We ran GGA-PBE on beta-CdTeO₃ and found that its formation energy is -1.09 eV atom⁻¹. In experiments on CdTeO3 (amorphous), the formation enthalpy is -618 kJ/mol, or -1.28 eV/atom.
We ran HSE06+D3 on In4(P2S6)3 (space group P21/c) and found that its formation energy is -0.47 eV atom⁻¹.
When Rb₃Sb₂Br₉ (space group P-3m1, no. 164) is calculated with r2SCAN+D4, the formation energy is -1.28 eV atom⁻¹.
When antifluorite Na2Se (space group Fm-3m) is calculated with revPBE+D3, the formation energy is -1.11 eV atom⁻¹. In experiments on it, the formation enthalpy is -337.7 kJ/mol (single crystal, 298.15 K, average of two measurements, solution calorimetry).
When kosmochlor (NaCrSi₂O₆) is calculated with B3LYP, the formation energy is -2.78 eV atom⁻¹.
We ran HSEsol on cubic BP and found that its formation energy is -0.51 eV atom⁻¹. Experiment gives it a formation enthalpy of -27.6 kcal/mol (cubic, 298 K).
When Bi4GeTe7 (space group P-3m1) is calculated with r²SCAN, the formation energy is -0.22 eV atom⁻¹. As measured, Bi4GeTe7 (P-3m1) has a formation enthalpy of -191 kJ/mol (quantitative DTA).
We ran r2SCAN-L on NbBr₅ (space group P-1, no. 2) and found that its formation energy is -1.00 eV atom⁻¹. Experiment gives NbBr5 (monoclinic) a formation enthalpy of -556 kJ/mol (298 K).
We ran BLYP on PtCu₃ (space group Pm-3m, no. 221) and found that its formation energy is -0.15 eV atom⁻¹. Measurements on it find a formation enthalpy of -43.19 kJ/mol (powder, direct synthesis calorimetry).
When C15 TmPt₂ is calculated with LDA, the formation energy is -1.15 eV atom⁻¹.
When A15 Mo₃Al (space group Pm-3n, no. 223) is calculated with HSE, the formation energy is -0.26 eV atom⁻¹.
We ran LDA on cubic BaSnO₃ and found that its formation energy is -2.56 eV atom⁻¹.